Computed values

Crystal  Space group  Case  Theory  Result  experiment
Cd3Hg3SSe5  P3m1  Br substituting for Se (site 3 of 5), 1 in 15  r2SCAN  lattice constant a 4.355 angstrom; cell length c 21.33 angstrom; mean dopant–neighbour distance over the 4 closest atoms 2.928 angstrom; atomic volume change ΔΩ/Ω0 1.648 %  -
Mo3Al  Immm  -  r2SCAN  lattice constant a 3.177 angstrom; b 4.409 angstrom; cell length c 8.793 angstrom; mass density 8.489 g/cm³; mean distance to the closest neighbouring atom 2.656 angstrom; average nearest-neighbor distance around Mo (CN = 8) 2.704 angstrom  Mo3Al (Pm-3n): density = 8.619 g/cm³ (X-ray)
aluminum arsenide (AlAs)  -  tellurium substituting for arsenic, 1 out of 16  PBEsol  lattice constant a 5.704 angstrom; mean dopant–neighbour distance over the 4 closest atoms 2.717 angstrom; atomic volume change ΔΩ/Ω0 1.173 %  -
Ge1 In2 O6 Zn1  R-3  -  PBE  lattice constant a 5.421 angstrom; cell length c 13.70 angstrom  -
titanium diarsenide (TiAs2)  Pnnm  -  PBEsol  lattice constant a 8.847 angstrom; b 13.12 angstrom; cell length c 3.460 angstrom; mass density 6.538 g/cm³; mean distance to the closest neighbouring atom 2.600 angstrom; minimum interatomic distance 2.537 angstrom  -
Ga2Al3As4Sb  R3m  Si substituting for Al (site 1 of 3), 1 in 12  PBEsol  lattice constant a 4.082 angstrom; cell length c 49.60 angstrom; mean dopant–neighbour distance over the 4 closest atoms 2.426 angstrom; atomic volume change ΔΩ/Ω0 -0.236 %  -
W3MoO12  P4mm  Nb substituting for W (site 3 of 3), 1 in 6  PBEsol  lattice constant a 5.343 angstrom; cell length c 7.884 angstrom; mean dopant–neighbour distance over the 5 closest atoms 1.920 angstrom; atomic volume change ΔΩ/Ω0 0.931 %  -
copper monosulfide (CuS)  P4_2/mmc  lithium substituting for copper, 1 out of 16  PBEsol  lattice constant a 3.448 angstrom; cell length c 5.932 angstrom; mean dopant–neighbour distance over the 4 closest atoms 2.451 angstrom; atomic volume change ΔΩ/Ω0 0.930 %  -
α-germanium monoselenide  -  -  rev-vdW-DF2  lattice constant a 11.08 angstrom; b 3.898 angstrom; cell length c 4.371 angstrom; mass density 5.334 g/cm³; mean distance to the closest neighbouring atom 2.583 angstrom; average layer spacing d_avg 5.540 angstrom  a = 10.842, b = 3.839, c = 4.395 Å (295 K, powder XRD, on the paper's own axes), density = 5.6 g/cm³
C1 N1 Ti2  R-3m  -  r2SCAN  lattice constant a 3.026 angstrom; cell length c 14.88 angstrom  -
kesterite copper zinc tin sulfide  -  aluminum substituting for zinc, biaxial ε∥ = -1.6% on (001), doping level 1/4  PBEsol  lattice constant a 5.296 angstrom; cell length c 11.06 angstrom; mean dopant–neighbour distance over the 4 closest atoms 2.284 angstrom; atomic volume change ΔΩ/Ω0 0.718 %  -
InGaZnO4  R3m  P substituting for O (next to 1 Ga and 3 In), 1 in 16  PBE  lattice constant a 3.394 angstrom; cell length c 26.93 angstrom; mean dopant–neighbour distance over the 4 closest atoms 2.418 angstrom; atomic volume change ΔΩ/Ω0 5.016 %  -